{"formula": "TiRuNiAl", "sg": "F-43m, #216", "xc": "DFT-PBEsol", "room-temperature resistivity [μΩ cm]": 20}
{"formula": "In4BiSb3", "sg": "P-43m, #215", "case": "+2.4% [001] uniaxial strain", "xc": "DFT-PBEsol", "E(ε) − E(0) [meV per atom]": 1.955, "σ_uniaxial (tensile > 0) [GPa]": 0.801}
{"formula": "LaPt5Al2", "sg": "I4/mmm", "xc": "LDA+U+SOC", "mean density of states in a window of roughly ±0.2 eV centred on E_F [states/eV per atom]": 0.292}
{"formula": "SrWO4", "sg": "R-3m, #166", "xc": "PBEsol+U", "remark": "without LO-TO splitting", "highest phonon wavenumber at q = 0 (without LO–TO splitting) [1/cm]": 814, "measured": "SrWO4 (I41/a): highest zone-centre phonon 921 cm⁻¹ (room-temperature Raman scattering)"}
{"formula": "Si3GeC4", "sg": "P-43m, #215", "xc": "DFT-r2SCAN", "average lattice thermal conductivity at 300 K [W/(m K)]": 222.8}
{"formula": "Cs2NaAlBr6", "sg": "Fm-3m, #225", "xc": "DFT-r2SCAN", "theoretical band gap [eV]": 3.3}
{"formula": "In2Ga2PSb3", "sg": "P3m1, #156", "case": "-0.8% [0001] uniaxial strain", "xc": "DFT-PBEsol", "average volume per atom [A^3/atom]": 29}
{"formula": "CsSnCl2Br", "sg": "Cm", "xc": "DFT-HSE06", "transverse sound velocity v_t of the polycrystalline aggregate [km s⁻¹]": 0.945, "Debye temperature derived from elastic moduli [K]": 91.91}
{"formula": "Pd3Au", "sg": "I4/mmm, #139", "case": "-0.75% (100) biaxial strain", "xc": "DFT-HSE06", "average volume per atom [A^3/atom]": 16}
{"formula": "Ca2CuAuN", "sg": "P4/mmm, #123", "xc": "DFT-PBEsol", "remark": "without LO-TO splitting", "highest phonon wavenumber at q = 0 (without LO–TO splitting) [1/cm]": 661}
{"formula": "Ag3Cu", "sg": "Pm-3m, #221", "xc": "rev-vdW-DF2", "remark": "doubtful", "mean Fermi speed [10⁵ m/s]": 9.867}
{"formula": "Ca4Au2AsP", "sg": "P2/m, #10", "xc": "DFT-PBEsol", "average volume per atom [A^3/atom]": 26}